DFT results

Within r2SCAN+rVV10, LuCsO2 (space group P63/mmc) is found to have a volume of 17.5 Å³ per atom. Within r2SCAN, PdSe2I (space group Pmma) is found to have an energy of formation of -0.22 eV per atom. LiCaBi (space group Pnma) was studied in r2SCAN+rVV10, where its bulk modulus equals 35 GPa. Li6NI3 (space group I4/m) was studied in GW (G0W0@HSE06), where its calculated band gap equals 4.53 eV. Within r2SCAN, Co3LuB2 (space group P6/mmm) is found to have a volume of 10.4 Å³ per atom. As measured, it has a volume of 10.77 Å³/atom (diffraction). Within DD-r2SCANH with spin-orbit coupling, Cu2SrS2 (space group P-3m1) is found to have a calculated band gap of 2.36 eV. Within PBE, ZrV4N5 (space group R-3m) (no spin) is found to have a calculated band gap of 0.00 eV. AuKCs2F6 (space group P4/mmm) (gap: HSE06, wavelength: 589, thickness: 500) was studied in r2SCAN+rVV10, where its calculated Kane energy of the transition across the least direct gap equals 0.00 eV. Pt3Mn2TiSb3 (space group Imm2) was studied in r2SCAN+rVV10, where its volume equals 19.9 Å³ per atom. Within r2SCAN, A15 trimolybdenum silicide is found to have an energy of formation of -0.33 eV per atom. Measurements on it find a formation enthalpy of -125 kJ/mol, or -0.324 eV per atom (give or take 0.016, at 298 K, by combustion calorimetry). AuAgSe (space group Fddd) was studied in r2SCAN+rVV10, where its density equals 9.45 g/cm³, its cohesive energy equals 3.27 eV/atom and its states at Fermi level equals 0.023 per eV per atom. Within LAK, MgLiP (space group P-43m) is found to have an energy above competing phases of 16 meV/atom. Gd3Si5 (space group P-62m) was studied in PBE, where its density equals 6.25 g/cm³, its cohesive energy equals 4.92 eV/atom and its states at Fermi level equals 0.49 per eV per atom. Within r2SCAN, Ta2ScC2 (space group R-3m) is found to have a density of 10.70 g/cm³, an energy above competing phases of 2 meV/atom, a cohesive energy of 7.78 eV/atom and a states at Fermi level of 0.33 per eV per atom. Within r2SCAN+rVV10, cesium hexachlorobismuthate(III) (space group P21/c) is found to have a calculated band gap of 4.51 eV. Bi2YbO4Br (space group P4/mmm) was studied in the free ion's multiplets, where its free f ion's effective moment at 300 K equals 4.5 μB.